Calculated properties

When alpha-Sr2VO4 in I4/mmm is calculated with PET-OMat-S (machine-learned potential), the volume is 13.9 Å³ per atom. In experiments on it, the volume is 13.22 Å³/atom (diffraction).
We ran CHGNet 0.3.0 (machine-learned potential) on orthorhombic titanium niobium vanadium oxide Ti2NbVO8 in Imm2 and found that its volume is 11.2 Å³ per atom.
We ran rVV10 on Nb5W3 in Cmmm and found that its volume is 17.6 Å³ per atom.
When monoclinic scandium zirconium sulfide Sc2ZrS in C2/m is calculated with DFT (r2SCAN), the volume is 21.5 Å³ per atom.
We ran rVV10 on rhombohedral calcium mercury iodide Ca2HgI4 in R-3m and found that its volume is 40.3 Å³ per atom.
We ran PET-OMat-S (machine-learned potential) on orthorhombic CdIn2SnAs2P2 in Fmm2 and found that its volume is 27.9 Å³ per atom.
We ran DFT (PBEsol) on In2Ga2P3As in P3m1 and found that its volume is 23.3 Å³ per atom.
We ran r2SCAN+rVV10+SOC on monoclinic hafnium titanium nitride Hf2Ti2N3 in C2/m and found that its volume is 11.9 Å³ per atom.
We ran DFT (PBEsol) on tetragonal intermetallic Ni3Cu in P4/mmm and found that its volume is 10.6 Å³ per atom.
When orthorhombic scandium bismuth oxide ScBiO4 in Cmmm is calculated with DFT (PBEsol), the volume is 12.9 Å³ per atom.
When tetragonal potassium thallium iron oxide K2TlFeO4 in I-4 is calculated with PBEsol+U (remark: not the ground state), the volume is 17.2 Å³ per atom.
When tetragonal VPO5 in P4/nmm is calculated with optB88-vdW, the volume is 11.4 Å³ per atom. In experiments on VPO5 (Pnma), the volume is 11.87 Å³/atom (diffraction).
We ran PET-OMat-S (machine-learned potential) on HfW2TiO8 in Immm (remark: doubtful: it relaxed to a cell whose proportions differ from the given one's by over 8%) and found that its volume is 12.1 Å³ per atom.
We ran HSE06+D3 on orthorhombic Hf2SSe3 in Pmn21 and found that its volume is 25.2 Å³ per atom.
We ran r2SCAN+D3(BJ)-ATM on monoclinic Na5H4F in C2/m and found that its volume is 13.0 Å³ per atom.
When monoclinic Mo2S3Te in C2/m is calculated with HSE06+D3, the volume is 19.6 Å³ per atom.